Calculated properties

cubic CCo3In (space group Pm-3m) by DFT-PBE -> atomic volume 11.2 Å^3/atom
trigonal AsCaHZn (space group P3m1) by DFT-PBE -> atomic volume 17.3 Å^3/atom
Ag2Se (space group Cmcm) by DFT-r2SCAN -> atomic volume 19.2 Å^3/atom; vs experimental value: Ag2Se (P212121): volume = 19.86 Å³/atom (290 K, diffraction)
orthorhombic IrNb (space group Pnma) by DFT-r2SCAN -> atomic volume 16.7 Å^3/atom; vs experimental value: IrNb (P4/mmm): volume = 15.65 Å³/atom (diffraction)
orthorhombic AsAt3CdMg2 (space group Pmm2) by r²SCAN+rVV10 -> atomic volume 37.4 Å^3/atom
orthorhombic NaO3Ta (space group Fddd) by DFT-r2SCAN -> atomic volume 13.1 Å^3/atom; vs experimental value: NaO3Ta (Pnma): volume = 12.54 Å³/atom (diffraction)
cubic Ir3W (space group Pm-3m) by DFT-r2SCAN -> atomic volume 14.5 Å^3/atom; vs experimental value: Ir3W (P63/mmc): volume = 14.35 Å³/atom (diffraction)
tetragonal AsKZn (space group I4_1md) by r²SCAN+rVV10 -> atomic volume 24.4 Å^3/atom; vs experimental value: AsKZn (P63/mmc): volume = 26.43 Å³/atom (diffraction)
hexagonal FeSb (space group P6_3/mmc) by DFT-PBE -> atomic volume 17.7 Å^3/atom
triclinic FeNa2O6Te (space group P1) by r²SCAN+U -> atomic volume 12.2 Å^3/atom
triclinic AlFe2Sc4Si3 (space group P-1) by DFT-r2SCAN -> atomic volume 17.0 Å^3/atom
trigonal LaLi3P2 (space group P-3m1) by DFT-r2SCAN -> atomic volume 17.9 Å^3/atom
orthorhombic Ni2Ru (space group Immm) by DFT-PBE -> atomic volume 11.9 Å^3/atom
monoclinic Cs3Sb3Sc2 (space group C2/m) by DFT-r2SCAN -> atomic volume 42.1 Å^3/atom
tetragonal LiSn2Y2 (space group P4/mbm) by DFT-PBE -> atomic volume 26.2 Å^3/atom
orthorhombic CrF6FeTl (space group Imma) by r²SCAN+U -> atomic volume 15.2 Å^3/atom